Within r²SCANh+SOC, monoclinic SnSi4Ge4C [Cm, monoclinic] (biaxially strained by +0.75% in the (100) plane) is found to have a mean atomic volume of 20.0 Å3/atom.
Within rev-vdW-DF2, monoclinic Sn2HfS4Se2 [Cm, monoclinic] (remark: doubtful: the gap is so narrow that the bands may be inverted) is found to have a harmonic mean of the directional hole effective masses of 0.425 m_e.
triclinic TeSe3O [P1, triclinic] (pressure: 2 GPa) was studied in TASK, where its calculated E_gap equals 1.33 eV.
Within SG4, tetragonal Bi2Ba4S [I4/mmm, tetragonal] is found to have a harmonic mean of the directional hole effective masses of 0.407 m_e.
orthorhombic ordered K2Na0.25Li0.75As [Imm2, orthorhombic] was studied in PBEsol, where its calculated E_gap equals 0.34 eV.
Within PBEsol+DMFT, Cu3Fe2Co [Pm] (at 2 GPa) is found to have a maximum long-time d-shell magnetic moment in the paramagnetic phase of 2.068 μ_B and an instantaneous d-shell moment (maximum over sites) of 2.474 μ_B.
tetragonal BiSn3Pd4Ba2 [P-4m2, tetragonal] was studied in HSE06, where its mean atomic volume equals 25.1 Å3/atom.
Within PBEsol, tetragonal niobium oxide arsenate [P4/nmm, tetragonal] (remark: without LO-TO splitting) is found to have a highest-frequency Γ mode without LO–TO splitting of 983 cm^-1.
Co2PdFe4 [I4mm] was studied in HSE06, where its electronic DOS in a window of about ±0.2 eV centered on the Fermi energy equals 0.315 states/eV per atom, its spin polarization near E_F equals -34.79 % and its max. atomic spin moment m_s equals 3.343 μ_B.
Within HSEsol, tetragonal NiCa2N2 [I4/mmm, tetragonal] (shear strain of +1.2% between the [001] and [110] directions) is found to have a net magnetic moment μ of 0.00 Bohr magnetons per atom.
tetragonal strontium titanate [I4/mcm, tetragonal] (biaxially strained by +0.75% in the (110) plane) was studied in r2SCAN, where its total energy per atom referenced to zero strain equals 1.398 meV per atom and its mean biaxial stress (tension positive) equals 2.800 GPa.
SrCuSF [P4/nmm] (-2.4% uniaxial strain along [001]) was studied in r2SCAN, where its calculated E_gap equals 2.13 eV. When unstrained SrCuSF (P4/nmm) is measured, the band gap is 3.1 eV.
tetragonal CrRaS2 [P4/nmm, tetragonal] (biaxially strained by +3% in the (001) plane) was studied in PBEsol, where its lattice strain Δd/d_0 of the (001) planes equals -1.006 %.
Within PET-OMAD-S+D3(BJ) (machine-learned potential), KCdCl2Br [P4/mmm] is found to have a Hill shear modulus of 14.20 GPa, a Hill-averaged Young's modulus of 37.58 GPa, an elastic tensor component C11 of 70.22 GPa, an elastic tensor component C12 of 19.86 GPa, an elastic tensor component C13 of 18.36 GPa and an elastic tensor component C33 of 66.05 GPa.
tetragonal PdPtIrSi3 [P4mm, tetragonal] (pressure: 20 GPa) was studied in rSCAN, where its electronic DOS in a window of about ±0.2 eV centered on the Fermi energy equals 0.494 states/eV per atom.
Within r2SCAN, CuNb2O6 [P42/mnm] is found to have a formation energy per atom of -2.37 eV/atom.
Within SCAN, rhombohedral CoV3Hf2 [R-3m, rhombohedral] (pressure: 10 GPa) is found to have an electronic DOS in a window of about ±0.2 eV centered on the Fermi energy of 0.739 states/eV per atom.
Within RPA@PBEsol, cubic MnTaVGe [F-43m, cubic] (remark: doubtful: it includes the strain energy of another functional's geometry) is found to have a formation energy per atom of 0.03 eV/atom.
tetragonal PdRhAs [P4/nmm, tetragonal] was studied in r2SCAN, where its mean atomic volume equals 15.5 Å3/atom.
orthorhombic ordered SiAs0.5P0.5 [Amm2, orthorhombic] was studied in r2SCAN, where its formation energy per atom equals 0.09 eV/atom.
rhombohedral In2CdSiO6 [R3, rhombohedral] was studied in TPSS (remark: doubtful: it includes the strain energy of another functional's geometry), where its formation energy per atom equals -1.77 eV/atom.
tetragonal CoFeZr4 [I422, tetragonal] was studied in r2SCAN, where its electronic DOS in a window of about ±0.2 eV centered on the Fermi energy equals 0.823 states/eV per atom.
Within HSE06, tetragonal ordered Ge0.5Si0.5O2 [I4_1md, tetragonal] (biaxially strained by +1.5% in the (001) plane) is found to have a calculated lowest direct band-gap energy E_dir of 5.108 eV.
orthorhombic CrTaTi [Imma, orthorhombic] was studied in MACE-MPA-0 (machine-learned potential), where its lowest zone-center optical phonon frequency (negative if imaginary) equals 83.88 cm^-1.